crystal  space group  case  method  remark  computed band gap [eV]  observed
BiAlO3  R-3  +2.4% biaxial strain in the (0001) plane, other dimensions held  HSE06@PBE  -  4.07  -
HAlO2  Pmmn  -  PBE0  -  7.61  -
InSbSe2Te  R3m  -  LDA  -  0.18  -
GeSi2  C2/m  +3.6% uniaxial strain along [100]  GGA-PBEsol  -  0.18  -
Sn7ZnS8  Cm  -  HSE06@PBE  -  0.94  -
ZnCd5SSe5  Pm  +3.6% uniaxial strain along [010], other dimensions held  HSE06@PBE  -  1.22  -
ordered Sc0.875In0.125N  P2/m  at 12 GPa  HSE  -  1.36  -
SnAuPt2  Fm-3m  on the lattice of Ni2AuSn  GGA-PBEsol  -  0.00  -
Mo3TiN4  P-6m2  +1.6% uniaxial strain along [11-20]  GGA-PBE  -  0.00  -
HfZrO4  I41md  -  GGA-PBEsol  -  4.25  -
BiSbSe3  Cm  -  HSE06@PBE  -  0.54  -
Y2TaNbO8  C2  -1.2% biaxial strain in the (010) plane  GGA-PBEsol  -  3.61  -
cubic PbF2  -  -1.5% biaxial strain in the (111) plane  GW (G₀W₀@PBE)  -  6.21  unstrained PbF2 (CaF2 type, Fm-3m): band gap = 5.0 eV (approximate)
ordered In0.5Ga0.5Se  P-6m2  -  HSE06@PBE  -  1.07  -
TiSiC2  R3m  -  RPBE  -  1.33  -
K2Te  Fm-3m  +6.75% shear strain between [001] and [110]  GW (G₀W₀@PBE)  -  3.87  -
hcp La  P63/mmc  +0.8% biaxial strain in the (0001) plane  LDA  -  0.00  unstrained La (phase not stated): band gap = 0 eV (a metal, no gap)
ordered Si0.5Ge0.5  R-3m  -1% biaxial strain in the (0001) plane  revPBE  -  0.43  Si0.5Ge0.5 (alloy, amorphous): optical gap = 1.43 eV (film, hydrogenated a-Si,Ge:H, about 50 at.% Ge, magnetron sputtered, Tauc plot)
Cu6Ca2P5  I4/mmm  +1% biaxial strain in the (001) plane  AM05  -  0.00  unstrained Cu6Ca2P5 (I4/mmm): band gap = 0 eV (a metal, no gap)
Sn2Ni2Cu3Ag  Amm2  at 4 GPa  GGA-PBEsol  -  0.00  -
In2GaBP4  Cm  at 4 GPa  HSE06@PBE  -  0.62  -
ordered Ga0.5Al0.5As  Pmc21  -  GGA-PBEsol  -  0.97  -
Nb2PbO6  R3  +0.5% biaxial strain in the (0001) plane  HSE06@PBE  -  4.52  -
ScLiSTe  Pmm2  -2% biaxial strain in the (001) plane  revTPSS  -  0.00  -
CrNbSi  P3m1  -  PW91  -  0.00  -
GaBP2  R3m  -  revPBE  -  0.54  -
OsRb2Br6  Fm-3m  -  HSEsol  -  0.00  -
Ca2TiSnO6  Pmm2  -  HSE  -  4.17  -
GeBiSb3Te7  P3m1  -  PBE0@PBE  doubtful: the step to a band edge, which was taken from another method's bands, may not hold here  1.12  -
LiF  Fm-3m  at 5 GPa  LDA  -  10.29  LiF (NaCl structure, Fm-3m) at ambient pressure: band gap = 13.6 eV
SnZnO2  P4mm  -  r²SCAN  -  1.72  -
AgK5S3  P-62m  +1.5% biaxial strain in the (0001) plane  HSE06@PBE  -  2.03  -